DFT results

With r²SCAN, we obtain for rhombohedral SnMnF6 (space group R-3) a computed lowest direct bandgap of 2.20 eV. With HSE, we obtain for Tl3BrCl2 (space group P-3m1) a computed lowest direct bandgap of 2.61 eV. Calculations on Cu2CoCl6 (space group Pnnm) with r²SCAN+rVV10 yield a computed lowest direct bandgap of 0.47 eV. Calculations on monoclinic SbSe2Br7 (space group P2_1/m) with HSE yield a computed lowest direct bandgap of 1.11 eV. With r²SCAN, we obtain for monoclinic rubidium dititanate (space group C2/m) a computed lowest direct bandgap of 3.90 eV. With HSEsol, we obtain for chalcopyrite copper gallium telluride a computed lowest direct bandgap of 1.40 eV, a theoretical density of 6.05 g cm⁻³ and an energy relative to the most stable decomposition products of -73 meV atom⁻¹. Experimentally, it has a band gap of 1.23 eV (chalcopyrite) and a density of 5.99 g/cm³ (chalcopyrite). Calculations on Cd3AsSe4I (space group P63mc) with HSE yield a computed lowest direct bandgap of 2.88 eV. With HSE, we obtain for cinnabar mercury telluride (space group P3_121) a computed lowest direct bandgap of 1.42 eV. In experiments on HgTe (F-43m), the band gap is 0.0 eV (300 K). Calculations on tetragonal lithium perchlorate (space group I4_1/amd) with HSE yield a computed lowest direct bandgap of 7.71 eV. With HSEsol, we obtain for monoclinic NbS4 (space group C2/c) a computed lowest direct bandgap of 1.34 eV and a theoretical density of 3.09 g cm⁻³. As measured, NbS4 (amorphous) has a density of 3.38 g/cm³ (mechanochemically prepared powder, gas pycnometry). Calculations on tetragonal copper titanate (space group P4/nmm) with HSE yield a computed lowest direct bandgap of 2.06 eV. With r²SCAN, we obtain for rhombohedral CdTiB2O6 (space group R-3c) a computed lowest direct bandgap of 3.19 eV. With HSE, we obtain for A-type holmium oxide (remark: 4f levels left out) a computed lowest direct bandgap of 6.10 eV. Experimentally, Ho2O3 (Ia-3) has a band gap of 5.3 eV. Calculations on monoclinic Sr2Sb2O2S3 (space group C2) with HSE yield a computed lowest direct bandgap of 2.17 eV. As measured, Sr2Sb2O2S3 (P21/c) has a band gap of 2.44 eV (powder, diffuse reflectance). Calculations on tetragonal Ti2Cu2La2Ba2O11 (space group P4/mmm) with r²SCAN yield a computed lowest direct bandgap of 1.16 eV. With GGA-PBE, we obtain for orthorhombic Be2ZnCl6 (space group Fdd2) a computed lowest direct bandgap of 5.16 eV.